First-principles data

| compound | symmetry | case | functional | V/N [Å^3/atom] | experiment |
|---|---|---|---|---|---|
| Ga6AlAs6Sb | Cm | -1.6% biaxial strain in the (001) plane | PET-OMat-S (machine-learned potential) | 24.2 | - |
| rubidium trisulfide (Rb<sub>2</sub>S<sub>3</sub>) | Cmc2<sub>1</sub>, #36 | - | PET-OMat-S (machine-learned potential) | 32.1 | volume 30.28 Å³/atom (diffraction) |
| Zr<sub>3</sub>HfO<sub>8</sub> | Amm2, #38 | -3% uniaxial deformation along [001] | PBE | 11.2 | - |
| Ti<sub>2</sub>ZrPb<sub>3</sub>O<sub>9</sub> | P-3m1, #164 | - | r2SCAN+rVV10 | 12.9 | - |
| TaWMoP3 | Amm2 | - | PET-MAD-S 1.6 (machine-learned potential) | 14.9 | - |
| NbTaTiC<sub>3</sub> | Pm, #6 | - | SevenNet-l3i5 (machine-learned potential) | 11.0 | - |
| beta-bismuth ferrite | Pnma, #62 | - | revPBE | 12.6 | BiFeO3 (R3c): volume 12.46 Å³/atom (298 K, diffraction) |
| Cd<sub>2</sub>SeTe | P3m1, #156 | +1.6% (0001) biaxial strain | PET-OMAD-S+D3(BJ) (machine-learned potential) | 30.6 | - |